| Compound | Space group | Case | Theory | Remark | Result | lab value |
|---|---|---|---|---|---|---|
| K2 Se4 Tl1 V1 | #121 | -1% uniaxial strain along [001] | HSE06 | - | calculated Eg^dir 2.233 eV; strain energy Es 0.489 meV per atom; uniaxial normal stress (compression negative) -0.500 GPa | - |
| InAl3Sb2As2 | Cm | -0.8% biaxial strain in the (010) plane | r2SCANh | - | calculated Eg^dir 0.866 eV | - |
| In2PbF4 | I4/mmm | - | HSEsol+SOC | - | calculated Eg^dir 2.768 eV | - |
| Al4 As3 P1 | #25 | -1.5% uniaxial strain along [001] | GW (G₀W₀@r2SCAN) | - | calculated Eg^dir 2.134 eV | - |
| As1 Br6 Cs2 Na1 | #225 | - | sX-LDA | - | calculated Eg^dir 3.082 eV | - |
| P1 Si1 Tl1 | #160 | on the lattice of AlSiP | HSE06 | doubtful: a control may not isolate what it is meant to, or may not be quite as described | calculated Eg^dir 0.895 eV | - |
| O1 S1 Sr1 Zn1 | #186 | - | mBJ | - | calculated Eg^dir 4.157 eV | - |
| Br2 F4 Rb2 Se1 | #139 | - | PBEsol+D3(BJ) | - | calculated Eg^dir 2.107 eV | - |
| Cl2 Mg1 | #136 | - | B3PW91 | - | calculated Eg^dir 6.440 eV | Cl2 Mg1 (R-3m): band gap = 7.5 eV (estimated from Cl K X-ray emission and absorption spectra) |
| Cd1 O6 Pb1 Y2 | #146 | - | r2SCAN | - | calculated Eg^dir 1.983 eV | - |
| Al1 Ga1 N2 | #123 | - | GLLB-SC | - | calculated Eg^dir 3.475 eV | - |
| Al4GeO8 | C2/m | +2% uniaxial strain along [100], other dimensions held | DSH | - | calculated Eg^dir 7.924 eV | - |